{"formula": "Mg₃InC", "sg": "No. 221", "xc": "PBEsol+SOC", "D(E) averaged from about 0.2 eV below to about 0.2 eV above E_F [states/eV per atom]": 0.320}
{"formula": "Nb₄CN₃", "sg": "No. 123", "xc": "DFT (PBE)", "D(E) averaged from about 0.2 eV below to about 0.2 eV above E_F [states/eV per atom]": 0.445}
{"formula": "body-centered cubic K", "case": "-2% strain applied along the [110] axis", "xc": "PBE+D4", "D(E) averaged from about 0.2 eV below to about 0.2 eV above E_F [states/eV per atom]": 0.738, "mean carrier speed at the Fermi energy [10⁵ m/s]": 8.331, "ΔE vs. the undeformed cell [meV per atom]": -1.391, "σ (uniaxial, tension positive) [GPa]": 0.061}
{"formula": "Hf", "sg": "No. 191", "xc": "DFT (LDA)", "D(E) averaged from about 0.2 eV below to about 0.2 eV above E_F [states/eV per atom]": 0.846, "mean carrier speed at the Fermi energy [10⁵ m/s]": 3.662}
{"formula": "α-Zr", "sg": "No. 194", "xc": "DFT (PBEsol)", "D(E) averaged from about 0.2 eV below to about 0.2 eV above E_F [states/eV per atom]": 1.013, "mean carrier speed at the Fermi energy [10⁵ m/s]": 2.938, "isotropic shear modulus μ (Hill approximation) [GPa]": 31.06, "polycrystalline Young's modulus (Hill) [GPa]": 84.36, "stiffness matrix element C11 [GPa]": 143.3, "stiffness matrix element C12 [GPa]": 70.45, "observed": "shear modulus = 36.1 GPa (low reliability), Young's modulus = 96 GPa (hcp), C11 = 143 GPa (hexagonal, single crystal, 298 K), C12 = 72.8 GPa (hcp, single crystal, 298 K)"}
{"formula": "rock-salt ScSb", "sg": "Fm-3m", "xc": "RPBE", "D(E) averaged from about 0.2 eV below to about 0.2 eV above E_F [states/eV per atom]": 0.178, "mean carrier speed at the Fermi energy [10⁵ m/s]": 6.416}
{"formula": "Ga₂Se₃", "sg": "No. 12", "xc": "DFT (r2SCAN)", "D(E) averaged from about 0.2 eV below to about 0.2 eV above E_F [states/eV per atom]": 0.086}
{"formula": "ZrTaC₂", "sg": "No. 187", "xc": "PW91", "D(E) averaged from about 0.2 eV below to about 0.2 eV above E_F [states/eV per atom]": 0.538, "mean carrier speed at the Fermi energy [10⁵ m/s]": 4.165}
{"formula": "HfRh₂In", "sg": "No. 225", "xc": "MS2", "D(E) averaged from about 0.2 eV below to about 0.2 eV above E_F [states/eV per atom]": 0.838, "mean carrier speed at the Fermi energy [10⁵ m/s]": 3.311}
{"formula": "HfZn₂", "sg": "No. 227", "case": "with the lattice vectors of HfW₂", "xc": "DFT (PBEsol)", "D(E) averaged from about 0.2 eV below to about 0.2 eV above E_F [states/eV per atom]": 1.179, "isotropically averaged Drude plasma energy [eV]": 3.958, "ρ_0λ averaged over transport directions [10⁻¹⁶ Ω m²]": 9.282}
{"formula": "hcp Cd", "sg": "P63/mmc", "case": "at 3 GPa", "xc": "PBEsol+D3(BJ)", "D(E) averaged from about 0.2 eV below to about 0.2 eV above E_F [states/eV per atom]": 0.211, "mean carrier speed at the Fermi energy [10⁵ m/s]": 14.05}
{"formula": "Nb2CAs", "sg": "P63/mmc", "case": "on the lattice of Nb2CSn", "xc": "DFT (PBEsol)", "D(E) averaged from about 0.2 eV below to about 0.2 eV above E_F [states/eV per atom]": 0.603}
{"formula": "hexagonal close-packed Y", "case": "(112̄0) plane strained biaxially by +1.5%", "xc": "PBE+rVV10L", "D(E) averaged from about 0.2 eV below to about 0.2 eV above E_F [states/eV per atom]": 2.032, "mean carrier speed at the Fermi energy [10⁵ m/s]": 2.501, "isotropically averaged Drude plasma energy [eV]": 3.867, "ρ_0λ averaged over transport directions [10⁻¹⁶ Ω m²]": 10.49, "ΔE vs. the undeformed cell [meV per atom]": 3.906, "average in-plane stress (tensile positive) [GPa]": 1.280}
{"formula": "cubic NbC", "xc": "DFT (LDA)", "D(E) averaged from about 0.2 eV below to about 0.2 eV above E_F [states/eV per atom]": 0.364, "mean carrier speed at the Fermi energy [10⁵ m/s]": 8.053, "isotropically averaged Drude plasma energy [eV]": 7.514, "ρ_0λ averaged over transport directions [10⁻¹⁶ Ω m²]": 7.097}
{"formula": "rocksalt YSe", "case": "(001) plane strained biaxially by -1%", "xc": "DFT (PBE)", "D(E) averaged from about 0.2 eV below to about 0.2 eV above E_F [states/eV per atom]": 0.502, "mean carrier speed at the Fermi energy [10⁵ m/s]": 8.268, "ΔE vs. the undeformed cell [meV per atom]": 3.507, "average in-plane stress (tensile positive) [GPa]": -2.291}
{"formula": "LiIrIn₂", "sg": "No. 225", "xc": "DFT (LDA)", "D(E) averaged from about 0.2 eV below to about 0.2 eV above E_F [states/eV per atom]": 0.351, "mean carrier speed at the Fermi energy [10⁵ m/s]": 9.184}
{"formula": "cubic Laves phase NaAu₂", "xc": "DFT (r2SCAN)", "D(E) averaged from about 0.2 eV below to about 0.2 eV above E_F [states/eV per atom]": 0.224}
{"formula": "TiTaMo₂", "sg": "No. 225", "xc": "DFT (PBEsol)", "D(E) averaged from about 0.2 eV below to about 0.2 eV above E_F [states/eV per atom]": 1.154, "mean carrier speed at the Fermi energy [10⁵ m/s]": 5.026, "isotropically averaged Drude plasma energy [eV]": 7.907, "ρ_0λ averaged over transport directions [10⁻¹⁶ Ω m²]": 4.977}
{"formula": "SbIn", "sg": "No. 221", "case": "with the lattice vectors of RhIn", "xc": "LAK", "remark": "doubtful", "D(E) averaged from about 0.2 eV below to about 0.2 eV above E_F [states/eV per atom]": 0.365}
{"formula": "CrB-type CaSi", "case": "2 GPa", "xc": "DFT (r2SCAN)", "D(E) averaged from about 0.2 eV below to about 0.2 eV above E_F [states/eV per atom]": 0.369, "isotropically averaged Drude plasma energy [eV]": 2.744, "ρ_0λ averaged over transport directions [10⁻¹⁶ Ω m²]": 30.78}
{"formula": "RhO₂", "sg": "No. 136", "xc": "DFT (PBEsol)", "D(E) averaged from about 0.2 eV below to about 0.2 eV above E_F [states/eV per atom]": 0.594, "isotropically averaged Drude plasma energy [eV]": 3.742, "intraband plasma energy for polarisation parallel to the basal plane [eV]": 3.900, "Drude plasma energy ħω_p along the c axis [eV]": 3.403, "ρ_0λ averaged over transport directions [10⁻¹⁶ Ω m²]": 11.05, "(ρλ)_ab [10⁻¹⁶ Ω m²]": 10.69}
{"formula": "YCdGe", "sg": "No. 194", "xc": "r2SCAN+D3(BJ)-ATM+SOC", "D(E) averaged from about 0.2 eV below to about 0.2 eV above E_F [states/eV per atom]": 0.451}
{"formula": "HfZrTiN₃", "sg": "No. 107", "xc": "DFT (LDA)", "D(E) averaged from about 0.2 eV below to about 0.2 eV above E_F [states/eV per atom]": 0.347}
{"formula": "AlNbC₂", "sg": "No. 156", "xc": "DFT (PBE)", "D(E) averaged from about 0.2 eV below to about 0.2 eV above E_F [states/eV per atom]": 0.160, "mean carrier speed at the Fermi energy [10⁵ m/s]": 4.074}
{"formula": "PtCu3", "sg": "Pm-3m", "case": "+0.75% biaxial strain in the (111) plane", "xc": "DFT (r2SCAN)", "D(E) averaged from about 0.2 eV below to about 0.2 eV above E_F [states/eV per atom]": 0.417, "mean carrier speed at the Fermi energy [10⁵ m/s]": 5.686, "isotropically averaged Drude plasma energy [eV]": 6.793, "intraband plasma energy for polarisation parallel to the basal plane [eV]": 6.701, "Drude plasma energy ħω_p along the c axis [eV]": 6.973, "ρ_0λ averaged over transport directions [10⁻¹⁶ Ω m²]": 8.863}
{"formula": "Ag2ZnGe", "sg": "F-43m", "case": "on the lattice of Li2ZnGe", "xc": "DFT (PBEsol)", "D(E) averaged from about 0.2 eV below to about 0.2 eV above E_F [states/eV per atom]": 0.401, "mean carrier speed at the Fermi energy [10⁵ m/s]": 7.211, "stiffness matrix element C11 [GPa]": 173.4, "stiffness matrix element C12 [GPa]": 240.1, "stiffness matrix element C44 [GPa]": 32.90}
{"formula": "MoRu2", "sg": "I4/mmm", "xc": "r2SCAN+SOC", "D(E) averaged from about 0.2 eV below to about 0.2 eV above E_F [states/eV per atom]": 1.232, "mean carrier speed at the Fermi energy [10⁵ m/s]": 4.370}
{"formula": "Mo₂N", "sg": "No. 136", "case": "with the lattice vectors of Ti₂N", "xc": "DFT (r2SCAN)", "D(E) averaged from about 0.2 eV below to about 0.2 eV above E_F [states/eV per atom]": 0.626, "isotropically averaged Drude plasma energy [eV]": 4.332, "intraband plasma energy for polarisation parallel to the basal plane [eV]": 3.855, "Drude plasma energy ħω_p along the c axis [eV]": 5.157, "ρ_0λ averaged over transport directions [10⁻¹⁶ Ω m²]": 10.78, "(ρλ)_ab [10⁻¹⁶ Ω m²]": 14.59}
{"formula": "Nb3Ga", "sg": "Pm-3n", "case": "on the lattice of Mo3Ga", "xc": "DFT (PBE)", "D(E) averaged from about 0.2 eV below to about 0.2 eV above E_F [states/eV per atom]": 1.227}
{"formula": "Ba₂N", "sg": "No. 166", "xc": "DFT (PBE)", "D(E) averaged from about 0.2 eV below to about 0.2 eV above E_F [states/eV per atom]": 0.619, "mean carrier speed at the Fermi energy [10⁵ m/s]": 2.804}
{"formula": "LiRhAl₂", "sg": "No. 225", "xc": "LDA (VWN)", "D(E) averaged from about 0.2 eV below to about 0.2 eV above E_F [states/eV per atom]": 0.366, "mean carrier speed at the Fermi energy [10⁵ m/s]": 8.138}
{"formula": "Al", "xc": "DFT (r2SCAN)", "D(E) averaged from about 0.2 eV below to about 0.2 eV above E_F [states/eV per atom]": 0.359, "mean carrier speed at the Fermi energy [10⁵ m/s]": 14.84, "isotropically averaged Drude plasma energy [eV]": 12.32, "ρ_0λ averaged over transport directions [10⁻¹⁶ Ω m²]": 5.407, "observed": "plasma energy = 12.5 eV (by fitting optical data), product of resistivity and mean free path = 7.6 10⁻¹⁶ Ω m² (single crystal, by Fuchs' model, residual resistivity against thickness)"}